Calculated properties

- Sr-åkermanite (Sr2MgSi2O7) (space group P-421m), Lu substituting for Sr, 1 in 8: r2SCAN a-axis lattice constant 8.016 Å, c 5.091 Å, mean distance between the dopant and its 8 nearest neighbours 2.447 Å, change in cell volume per atom -1.347 %
- cubic BaSnO3 (space group Pm-3m): r2SCAN a-axis lattice constant 4.136 Å, density 7.138 g/cc, mean nearest-neighbor separation 2.239 Å, average distance d_avg from O to the 2 nearest atoms 2.068 Å; vs lab value: a = 4.116 Å (cubic perovskite), density = 7.24 g/cm³